First-principles data

| crystal | space group | method | remark | volume per atom [Å³ per atom] | experimental value |
|---|---|---|---|---|---|
| BaHgS2 | No. 26 | vdW-DF2 | - | 30.9 | volume 27.86 Å³/atom (296 K, diffraction) |
| SrMg3SiN4 | No. 88 | DFT-PBEsol | - | 12.5 | volume 12.40 Å³/atom (293 K, diffraction) |
| KOs2O6 | Fd-3m | optB86b-vdW | - | 14.4 | volume 14.25 Å³/atom (diffraction) |
| In4Se3 | No. 58 | rVV10 | - | 29.5 | - |
| zinc blende MnS | - | PBE+D3 | D3 may have made this false | 19.4 | volume 21.95 Å³/atom (diffraction) |
| AlCl3 | C2/m | DFT-PBE | - | 26.7 | volume 22.09 Å³/atom (diffraction) |
| delafossite AgInO2 | No. 166 | r2SCAN+D4 | - | 14.6 | volume 14.63 Å³/atom (diffraction) |
| TlHgCl3 | No. 62 | r2SCAN0 | - | 28.8 | - |